Simulation summary

Compound, Space group, System, measured, Method, Remark, Result
YScV2O6, P-3m1, ferromagnetically ordered, -, r2SCAN, doubtful: it includes the strain energy of another functional's geometry, E_f -3.2 eV per atom
PtNi3, C2/m, -, Ni0.75Pt0.25 (alloy): saturation moment per atom 0.44 μB, r2SCAN, -, net spin moment 0.7 μB per atom
PZT 50/50, R3m, (0001)-plane biaxial strain: +1%, -, r2SCAN, -, out-of-plane strain ε⊥ for the (0001) orientation -0.674 %
zinc metasilicate, Imm2, -3% axial strain in the [010] direction, -, PBE, -, CBM effective mass 0.32 m0
WC-type molybdenum phosphide, -, -, volume 14.35 Å³/atom (diffraction), AM05, -, V/N 14 A^3/atom
orthorhombic BaCl2, Pnma, +0.75% biaxial strain in the (100) plane, unstrained BaCl2 (Pnma): volume 29.24 Å³/atom (diffraction), PBEsol, -, V/N 29 A^3/atom
ZnGa2S2Se2, Cmm2, -, -, LDA, -, lowest optical phonon frequency at Γ (imaginary shown as negative) 81.76 1/cm
Ti2V2CN, C2/m, +1% biaxial strain in the (001) plane, -, LDA, -, DOS near EF (about ±0.4 eV) 0.664 states/eV per atom